How well do first-principles methods describe BaFe2Se3 (Pnma)?

Volume. Experiment gives 25.21 Å³/atom (300 K, diffraction) and 24.50 Å³/atom (5 K, diffraction). Calculations give 26.05 Å³/atom with HSE06, 22.43 Å³/atom with PBEsol, 25.16 Å³/atom with PBE, 24.79 Å³/atom with r2SCAN+D3, 26.67 Å³/atom with revPBE, 23.38 Å³/atom with revPBE+D3, 24.02 Å³/atom with optB88-vdW, 25.99 Å³/atom with PBE0, 24.54 Å³/atom with rVV10, 24.98 Å³/atom with r2SCAN+D4, 25.4 Å³/atom with r²SCAN, 24.92 Å³/atom with MS2, 20.73 Å³/atom with LDA and 23.59 Å³/atom with PBE+D3.

Debye temperature. Measurements give 205 K (orthorhombic, double chains of edge-sharing FeSe4 tetrahedra, single crystal, calorimetric, heat capacity), 183 K (polycrystal, calorimetric, T^3 term of a T^3 + T^5 fit to low-temperature heat capacity) and 435 K (powder, from Debye-model fit to temperature dependence of 57Fe centre shift, Mössbauer centre shift). Calculations give 215 K with PBE+D3, 213 K with PBEsol, 158 K with PBE+U, 204 K with r2SCANh, 187 K with PBE, 159 K with revPBE, 204 K with MS2, 185 K with BEEF-vdW, 215 K with r2SCAN+D3, 177 K with vdW-DF2, 249 K with LDA, 204 K with r²SCAN, 218 K with r2SCAN+rVV10 and 152 K with RPBE.

Band gap. Measurements give 0.25 eV (single crystal, 300 K, optical conductivity onset from reflectivity). Calculations give 1.03 eV with r2SCAN+rVV10, 1.98 eV with HSEsol, 0.06 eV with rev-vdW-DF2, 0.00 eV with PBEsol, 0.00 eV with vdW-DF3-opt2, 1.97 eV with HSE06, 0.00 eV with AM05, 0.97 eV with r²SCAN, 0.00 eV with LDA, 0.00 eV with rVV10, 0.51 eV with PBE, 2.68 eV with PBE0, 0.05 eV with optB86b-vdW and 2.32 eV with B3LYP.